How well do first-principles methods describe Tl2In2SeS3 (C2/c)?

Direct gap: calculated: HSE06 2.06 eV | expt.: 2.42 eV (smallest direct gap, layered, TlInS2 structural analog, 300 K, optical transmission and reflection)
Band gap: calculated: DD-RSH-CAM with spin-orbit coupling 2.22 eV; r2SCAN+rVV10 1.70 eV; HSE06 2.06 eV | expt.: 2.18 eV (layered, TlInS2 structural analog, 300 K, optical transmission and reflection)